DFT results

- Al2GaN3 [P63mc, hexagonal]: PET-MAD-S 1.6 (machine-learned potential) volume 10.7 Å³/atom
- beta-tin silicon [I41/amd, tetragonal]: GFN1-xTB (tight binding) volume 16.8 Å³/atom; vs observed: Si (Fd-3m): volume = 20.02 Å³/atom (298 K, diffraction)
- Ru3TiO8 [C2/m, monoclinic], under uniaxial strain of -3% in the [001] direction: r2SCAN volume 10.4 Å³/atom
- Sn6S5Se [P-3m1, trigonal]: PBE volume 25.3 Å³/atom
- InBSi [P63/mmc, hexagonal]: PBE volume 17.9 Å³/atom
- Cd3PbSe4 [Cm, monoclinic], biaxial ε∥ = +2.4%, (100) plane: PET-OMat-S+D3(BJ) (machine-learned potential) volume 29.6 Å³/atom
- platinum (Pt): PBE volume 15.6 Å³/atom; vs observed: volume = 15.08 Å³/atom (diffraction)
- ZrAg2BaTe4 [Cmm2, orthorhombic], at 1 gigapascals: vdW-DF-C09 volume 30.8 Å³/atom
- Ca3SiSe [Imma, orthorhombic], biaxial ε∥ = -3%, (001) plane: MACE-MPA-0+D3(BJ) (machine-learned potential) volume 28.2 Å³/atom
- Mg2CrMoO8 [Amm2]: PET-OMat-S (machine-learned potential) volume 13.2 Å³/atom
- AlTi2Hf2N3 [P-3m1, trigonal], at 16 gigapascals: PET-OMat-S (machine-learned potential) volume 11.7 Å³/atom
- AuZnGe2 [Pmn21, orthorhombic]: PBE volume 18.9 Å³/atom
- Sn2NiAuAg4 [P-4m2, tetragonal]: PET-OMat-S (machine-learned potential) volume 18.4 Å³/atom
- ScSi2TaO8 [I-4m2]: PBEsol volume 10.4 Å³/atom
- Ge3ZrO8 [Cmmm, orthorhombic]: PBEsol volume 9.9 Å³/atom
- SnGeSe2 [Pm, monoclinic]: LDA volume 24.0 Å³/atom
- MoTi5N6 [C2/m, monoclinic]: GFN1-xTB (tight binding) volume 9.1 Å³/atom
- Ru3Mo3P2 [Pm, monoclinic], at 4 gigapascals: PBEsol volume 13.8 Å³/atom
- alpha-scandium: r2SCAN volume 25.0 Å³/atom; vs observed: volume = 24.97 Å³/atom (diffraction)
- GaBaGeH [P3m1, trigonal]: r2SCAN volume 21.5 Å³/atom
- In2NAs [P3m1], -1% biaxial strain in the (0001) plane: PBE volume 22.0 Å³/atom
- Mn3FePd3Ni [Imm2], -3% uniaxial strain along [100]: PBEsol (remark: not the ground state) volume 13.3 Å³/atom
- cubic SrSnO3 [Pm-3m], -1% uniaxial strain along [111]: PBEsol volume 13.3 Å³/atom; vs observed: unstrained SrSnO3 (Pnma): volume = 13.07 Å³/atom (diffraction)
- ZnTe [F-43m], +0.75% biaxial strain in the (001) plane: MACE-MPA-0 (machine-learned potential) volume 30.0 Å³/atom; vs observed: unstrained ZnTe (F-43m): volume = 28.22 Å³/atom (diffraction)
- WHfO5 [I4mm, tetragonal], at 12 gigapascals: PET-OMAD-S (machine-learned potential) volume 16.3 Å³/atom
- Nb3HfO8 [Pmmm, orthorhombic]: PBE volume 12.3 Å³/atom
- Ag4In2SnSb [Pmm2], at 1.5 GPa: PBE+D3 volume 21.5 Å³/atom
- Cs4Si3Te3 [Fmm2]: PBEsol volume 41.0 Å³/atom
- MnPt3O8 [C2/m]: MACE-MPA-0 (machine-learned potential) volume 11.1 Å³/atom
- PdCoPr [Cmcm, orthorhombic]: PBE volume 20.6 Å³/atom
- Ni3CoSi8 [C2/m, monoclinic], under uniaxial strain of +1% in the [010] direction: LDA volume 12.6 Å³/atom
- Nb7Co6 [R-3m], +4.5% biaxial strain in the (0001) plane: PET-MAD-S 1.6 (machine-learned potential) volume 15.0 Å³/atom